First-principles data

r²SCAN+rVV10 run on CdPdSn2O7(101) surface (Cmcm, #63) (remark: the crystal distorts in a learned potential) finished: semilocal ionisation potential IP = E_vac − E_V = 7.07 eV, semilocal EA = 5.59 eV
HSE06 hybrid DFT run on B37N35 (P1, #1) finished: computed VBM–CBM gap = 2.5 eV
r²SCAN+rVV10 run on Sr2AuO3 (C2/m, #12) finished: volumetric mass density = 7.30 g/cm^3, crystal binding energy relative to isolated atoms = 4.86 eV per atom
r²SCAN+U+rVV10 run on GaV3O8(010) surface (Cm, #8) finished: surface energy γ = 1.0 J m-2
rev-vdW-DF2 run on rhombohedral Sb2Te3 (R-3m) finished: total magnetic moment per atom = 0.0 μB per atom
r²SCAN+rVV10 run on NbOF3 (Cmcm) finished: volumetric mass density = 4.30 g/cm^3, crystal binding energy relative to isolated atoms = 5.75 eV per atom
r²SCAN+rVV10 run on lithium gallium diselenide (P212121, #19) finished: E_form = -1.0 eV per atom
r²SCAN+rVV10 run on In2O3 (Pna21) finished: bulk modulus K = 141 GPa; vs expt.: In2O3 (Ia-3): bulk modulus = 184 GPa (powder, synchrotron XRD in diamond anvil cell at room temperature)
the study of a defect (r²SCAN+rVV10, against HSE06's band edges) run on Al2SbAs (P-4m2, #115), H_i finished: formation energy of the defect with the Fermi level at mid-gap, under growth conditions that favour it = 1.55 eV
r²SCAN+rVV10 run on NaMg2GaTe4(110) surface (Pc, #7) finished: surface energy γ = 0.4 J m-2
band alignment in G0W0 (on r²SCAN's bands) run on BiTa6O10(AsO4)5(001) surface (P-4, #81) finished: IP (G0W0) = 10.91 eV, G0W0 electron affinity = 7.45 eV
r2SCAN meta-GGA run on NiPt6Al (Fm-3m, #225) finished: total magnetic moment per atom = 0.2 μB per atom
DFT-LDA run on GaTh2N2 (P4/nmm) finished: modulus of rigidity = 54 GPa, tensile modulus = 147 GPa
r2SCAN meta-GGA run on SrSi4O9 (P-6c2, #188) finished: E_form = -3.1 eV per atom
RPA, on RPBE's structures run on ScZr2N3(11-22) surface (P-3m1, #164), sites: 1 finished: E_ads(H) from the RPA = -1.32 eV
r²SCAN+rVV10 run on AgCuMgSiTe4 (Pc, #7) finished: modulus of rigidity = 17 GPa, tensile modulus = 47 GPa